* Li4 O4 Ru1 (I4/m, tetragonal): PBEsol lowest optical phonon at the zone centre (negative if imaginary) 181.5 cm⁻¹
* I3 Na1 Zn1 (C2/m, monoclinic): evGW0@r2SCAN theoretical band gap 4.42 eV
* F5 In1 Mg1 (Immm, orthorhombic): SevenNet-l3i5 (machine-learned potential) energy of formation -2.91 eV per atom
* Al2 Cu1 Ir2 Mn1 Zr2 (Fmm2, orthorhombic), +1.5% biaxial strain in the (100) plane: MACE-MPA-0 (machine-learned potential) energy relative to the unstrained cell 5.051 meV/atom, mean in-plane stress, positive in tension 3.321 GPa
* Ga1 Hf1 Nb1 Ti1 (P4mm, tetragonal), on the lattice of HfTiNbSn: r²SCAN mean distance to the nearest neighbour 2.914 Å, mean distance from the Ga site to its 14 nearest neighbours 3.145 Å
* Ag5 Cl1 Se2 (C2/m, monoclinic), +0.8% biaxial strain in the (001) plane: HSE06 longest distance from Ag to its first shell of neighbours 3.479 Å, strain normal to the (001) plane -1.209 %
* Co1 Pt7 (Fm3̄m, cubic), +2% biaxial strain in the (001) plane: HISS (remark: doubtful) net moment 0.69 μB per atom
* Cu1 Ni1 Rh4 (P3m1, trigonal), -2.4% uniaxial strain along [0001]: PBEsol volume 12.7 Å³ per atom
* V3Zn (Pm-3m), spins alternating (111) planes: PBEsol volume 13.1 Å³ per atom
* Hf2Co3Ni4 (C2/m): PET-OMat-S (machine-learned potential) volume 12.7 Å³ per atom
* Fe3 Ta2 Zr1 (P4/mmm, tetragonal), spins alternating (100) planes: TM (remark: doubtful: it includes the strain energy of another functional's geometry) energy relative to the ferromagnetic start 1.62 meV per Fe atom
* Co1 Ga1 S7 Y3 (P6₃, hexagonal), spins alternating (0001) planes: SOGGA theoretical band gap 0.22 eV
* Ge3 Hf2 Si1 Ta6 (C2, monoclinic): r2SCAN+rVV10 density of states within about 0.4 eV of the Fermi level 0.524 states/eV per atom
* Bi1 U1 (Fm3̄m, cubic): LDA elastic constant C12 6.81 GPa, elastic constant C44 3.97 GPa, largest spin moment on one atom 2.324 μB, Poisson's ratio (Hill average) 0.351 [lab value: ordered moment 3 μB (for U)]
* MnFe3PtNi3 (Imm2), +0.5% biaxial strain in the (001) plane: r²SCAN lattice constant a 3.728 Å, lattice constant b 3.744 Å, lattice constant c 14.05 Å, density 10.05 g/cm³, mean distance to the nearest neighbour 2.529 Å, shortest distance from Fe to its first shell of neighbours 2.501 Å
* Bi1 H1 In1 Na1 (P6₃mc, hexagonal): r2SCAN-L (remark: doubtful: it includes the strain energy of another functional's geometry) energy of formation -0.18 eV per atom
* Sn2 Te6 Ti1 (C2/m, monoclinic): HSE06+D3(BJ) theoretical band gap 0.00 eV
* C₈H₁₀Se₄ (P2₁, monoclinic): r2SCAN-L theoretical band gap 1.51 eV
* LiAgAl2Sn2Se8 (Imm2): r²SCAN volume 23.6 Å³ per atom
* C₃H₂₀N₄S₁₀ (Fmm2, orthorhombic), at 1 GPa: r2SCAN+D3(BJ) lowest optical phonon at the zone centre (negative if imaginary) 22.41 cm⁻¹
* Co5 Cu2 (C2/m, monoclinic): PBEsol+DMFT theoretical band gap 0.00 eV
* anti-K2NiF4-type K₄OBr₂, +2% uniaxial strain along [110]: PET-MAD-S 1.6 (machine-learned potential) energy relative to the unstrained cell 0.738 meV/atom, uniaxial stress, positive in tension 0.394 GPa
* C4 Lu1 Mn4 Sc1 (F222, orthorhombic), +2.4% biaxial strain in the (001) plane: PBEsol theoretical band gap 0.00 eV
* Ag5 Sn1 (Amm2, orthorhombic): PET-MAD-S 1.6 (machine-learned potential) shear modulus (Hill average) 22.73 GPa, Young's modulus (Hill average) 62.11 GPa, Poisson's ratio (Hill average) 0.366, longitudinal speed of sound in a polycrystal 3.304 km/s, transverse speed of sound in a polycrystal 1.518 km/s, elastic Debye temperature 192.7 K